DFT results

Task: estimate the HSE06 result for LaHS$_2$ [No. 11] (under uniaxial strain of -1% in the [100] direction).
Answer: calculated smallest valence-to-conduction band gap at the same k-point 3.446 eV, strain energy per atom 0.434 meV/atom and uniaxial stress σ (positive in tension) -0.619 GPa

Q: What does HSE06 give for CsRbAuBr [No. 216]?
A: The calculated smallest valence-to-conduction band gap at the same k-point is 3.896 eV.

Task: estimate the GW (G0W0@PBEsol) result for Li$_2$YAlO$_4$ [No. 121] (keeping the Li$_2$LaAlO$_4$ lattice).
Answer: calculated smallest valence-to-conduction band gap at the same k-point 6.484 eV

Task: estimate the HSE06 result for monoclinic wolframite ScNbO$_4$ (+1% (001) biaxial strain).
Answer: calculated smallest valence-to-conduction band gap at the same k-point 5.161 eV
Measurements on unstrained ScNbO4 (monoclinic wolframite-type, P2/c) find a band gap of 4.8 eV (powder, UV-vis diffuse reflectance).

Task: estimate the DD-RSH-CAM result for ordered Ga$_{0.25}$Al$_{0.75}$N [No. 215] (at 5 GPa).
Answer: calculated smallest valence-to-conduction band gap at the same k-point 5.465 eV
Experiment gives Ga0.25Al0.75N (alloy, wurtzite, P63mc) a band gap of 5.25 eV (film, 300 K, deep-UV photoluminescence).

Task: estimate the HLE16 result for BaScF$_5$ [No. 123].
Answer: calculated smallest valence-to-conduction band gap at the same k-point 4.794 eV

Task: estimate the HSE06 result for LuBiO$_3$ [No. 148] (at 4 GPa).
Answer: calculated smallest valence-to-conduction band gap at the same k-point 3.620 eV

Task: estimate the HSE06+D3(BJ) result for 3R-InSe (under uniaxial strain of -1.6% in the [11$\bar{2}$0] direction).
Answer: calculated smallest valence-to-conduction band gap at the same k-point 1.268 eV
When unstrained InSe (rhombohedral, R3m) is measured, the smallest direct gap is 1.35 eV.